Simulation summary

We ran DFT (r2SCAN) on BiRu2O6 (space group P-31m) and found that its bulk modulus B is 145 GPa. We ran DFT (r2SCAN) on Cs2PdAg2 (space group No. 71) and found that its bulk modulus B is 25 GPa. When MgBeSn2P4 (space group No. 82) is calculated with r2SCAN+rVV10, the bulk modulus B is 72 GPa. When Al2SnO4 (space group No. 40) is calculated with DFT (r2SCAN), the bulk modulus B is 65 GPa. We ran DFT (r2SCAN) on Mn2Co (space group Cmcm) and found that its bulk modulus B is 118 GPa. When YCu2Si2 (space group I4/mmm) is calculated with DFT (PBEsol), the bulk modulus B is 129 GPa. We ran DFT (r2SCAN) on LaNi3Ge2 (space group No. 194) and found that its bulk modulus B is 126 GPa. When SrNd2O4 (space group Fd-3m) is calculated with DFT (r2SCAN), the bulk modulus B is 104 GPa. When cubic Y2O3 (space group Ia-3) is calculated with DFT (r2SCAN), the bulk modulus B is 149 GPa. In the lab, it shows a bulk modulus of 146 GPa (powder, equation of state). When Ac4GeSe3 (space group No. 166) is calculated with DFT (r2SCAN), the bulk modulus B is 60 GPa. When Ho3VO6 (space group No. 148) is calculated with r2SCAN+U, the bulk modulus B is 167 GPa. When wurtzite InP (space group P63mc) is calculated with DFT (r2SCAN), the bulk modulus B is 68 GPa. In the lab, InP (F-43m) shows a bulk modulus of 72.5 GPa. When Ho2O3 (space group C2/m) is calculated with DFT (r2SCAN), the bulk modulus B is 165 GPa. In experiments on Ho2O3 (Mn2O3 type, Ia-3), the bulk modulus is 134.68 GPa (polycrystal, 298 K, adiabatic, resonance). When ordered Sn0.25Si0.75Te (space group No. 160) is calculated with r2SCAN+rVV10, the bulk modulus B is 35 GPa. When FeCo4Ni8 (space group No. 12) is calculated with DFT (r2SCAN), the bulk modulus B is 215 GPa. We ran r2SCAN+D4 on Ge2Po (space group No. 63) and found that its bulk modulus B is 39 GPa.